First-principles data

Formula  Symmetry  Theory  Result  experiment
CsAg5Te3  P42/mnm, #136  DFT-HSE06  lattice parameter a 14.886 Å; unit-cell parameter c 4.645 Å  a = 14.672, c = 4.601 Å (diffraction)
beta-gallium(II) sulfide  -  BEEF-vdW  cell volume per atom 23.8 Å³ per atom  volume 21.57 Å³/atom (diffraction)
TiAl3-type TaPd3  -  BEEF-vdW  magnetic moment per atom 0.00 μB/atom  -
YIG  Ia-3d, #230  rVV10  cell volume per atom 12.0 Å³ per atom  volume 11.84 Å³/atom (diffraction)